Simulation summary

Calculations on a neutral Mg vacancy (VMg) in MgZnO2 [#156] (referenced to the elemental phases, 36 atoms per supercell, biaxial ε_∥ = -1% in (0001)) with WC (remark: doubtful: it includes the strain energy of another functional's geometry) yield a ΔE_f of 8.80 eV. Calculations on a ZrTaC2(11-20) slab [#166] (9.6 Å thick film) with GGA-PBEsol yield a density of electronic states g(E) within roughly 0.2 eV on either side of the Fermi level of 0.380 states/eV per atom. Calculations on a Bi substitutional on Te (BiTe) (10-fold site) in K5Te3 [#2] (1 in every 12 substituted) with GGA-PBEsol (remark: doubtful: the moment doesn't fit the electron count, so bands are partly filled on this k-mesh) yield a cell spin magnetic moment of 1.998 μB and a highest spin moment of any atom of 0.605 μB. With LDA, we obtain for ZnCdAl4O8 [#216] a B_0 of 199 GPa. With PET-OMat-S (machine-learned potential), we obtain for a B substitutional on C (BC) (site 2 of 2) in HfC (hafnium(IV) carbide) [#186] (1 in every 16 substituted) an energy of substitution of 1.89 eV. Calculations on a neutral Sb vacancy (VSb) (site 4 of 4) in Sb4SeS5 [#1] (supercell of 30 atoms) with PBE+D3(BJ) yield a mean outward NN displacement Δr around the defect of 0.023 angstrom and a maximum host-atom displacement of 0.171 angstrom. Calculations on a neutral Al vacancy (VAl) (site 3 of 6) in TaNb2MoAl12 [#47] (supercell of 32 atoms) with GGA-PBEsol yield a density of electronic states g(E) within roughly 0.4 eV on either side of the Fermi level of 0.282 states/eV per atom. With LDA, we obtain for CoIrNi6Ge4Si4 [#6] (remark: doubtful: it includes the strain energy of another functional's geometry) an E_f of -0.47 eV atom⁻¹. With HSE, we obtain for BiSbS3 [#8] a theoretical max. energy gap near E_F of 1.213 eV and a theoretical E_gap (HOMO-LUMO) of 1.213 eV. With rev-vdW-DF2, we obtain for neutral antisite P on the S sublattice (PS) in BPS4 (boron thiophosphate) [#23] (biaxially strained by +2.4% in the (001) plane, cell of 36 atoms) a theoretical max. energy gap near E_F of 0.926 eV and a theoretical E_gap (HOMO-LUMO) of 0.474 eV. Experiment gives undoped BPS4 (alloy, Ibam) a band gap of 3.3 eV (UV-vis-NIR spectroscopy). With r2SCAN+rVV10, we obtain for PbSnSTe [#160] (remark: doubtful: the gap is so narrow that the bands may be inverted) an average electron effective mass of 0.15 m_e. With GGA-PBEsol, we obtain for Ga6N5P [#8] a B_0 of 158 GPa. Calculations on a neutral O vacancy (site 1 of 2) in GeSiO4 [C2221] (24-atom cell, from the pure elements) with GGA-PBE yield a ΔE_f of 3.61 eV. With HSEsol, we obtain for a rutile hafnium(IV) oxide(0 0 1) slab (6.4 Å thick film) a CBM depth below vacuum of 1.98 eV. As measured, HfO2 (phase not stated) has an electron affinity of 2.5 eV. With SevenNet-0 (machine-learned potential), we obtain for the (10-10) surface of Fe2Si [P-3m1] (6.8 Å film) an E_surf of 1.76 J m⁻². With r2SCAN+D3(BJ)-ATM, we obtain for a zircon-type hafnium(IV) silicate(1 1 0) slab (7.0 Å thick film) a theoretical energy band gap of 4.88 eV. In the lab, bulk HfSiO4 (amorphous) shows a band gap of 6.0 eV.